Simulation summary

Task: estimate the DFT-PBE result for ordered Sn0.5Ge0.5O2 in P2_12_12.
Answer: formation energy per atom -1.56 eV atom⁻¹

Q: What does DFT-PBEsol give for GaIn3N3As in Pm?
A: The formation energy per atom is 0.05 eV atom⁻¹.

Q: What does rev-vdW-DF2 give for a sheet of WMoTe4 in Pmmn (1 layer)?
A: The formation energy per atom is -0.04 eV atom⁻¹.

Task: estimate the DFT-PBEsol result for intermetallic CoNi in R-3m.
Answer: formation energy per atom 0.01 eV atom⁻¹

Task: estimate the DFT-PBE result for GeSe2 in P3121 (remark: doubtful: it includes the strain energy of another functional's geometry).
Answer: formation energy per atom -0.15 eV atom⁻¹
Measurements on GeSe2 (phase not stated) find a formation enthalpy of -93.2 kJ/mol (298.15 K).

Task: estimate the DFT-PBE result for HfMoWTiO8 in Pmmm.
Answer: formation energy per atom -2.42 eV atom⁻¹

Task: estimate the PW91 result for CaF2-type CoSi2 (remark: doubtful: it includes the strain energy of another functional's geometry).
Answer: formation energy per atom -0.45 eV atom⁻¹
Measurements on CoSi2 (Fm-3m) find a formation enthalpy of -98.7 kJ/mol (powder, 298 K, Knudsen effusion mass spectrometry).

Task: estimate the PET-OMAD-S (machine-learned potential) result for HgS in P63mc.
Answer: formation energy per atom -0.19 eV atom⁻¹
Experiment gives HgS (P3121) a formation enthalpy of -58.2 kJ/mol (298 K, red form).

Task: estimate the DFT-r2SCAN result for Ba2SrHf3O9 in Cmmm.
Answer: formation energy per atom -3.74 eV atom⁻¹

Task: estimate the MACE-MPA-0 (machine-learned potential) result for the molybdenum rhenium selenide MoReSe4 in Cm (remark: doubtful: it includes the strain energy of another functional's geometry).
Answer: formation energy per atom -0.43 eV atom⁻¹

Task: estimate the DFT-PBE result for ordered In0.5Ga0.5Al2BP4 in Pm.
Answer: formation energy per atom -0.33 eV atom⁻¹

Q: What does DFT-PBEsol give for Sb4SeS2Te3 in Cm?
A: The formation energy per atom is 0.04 eV atom⁻¹.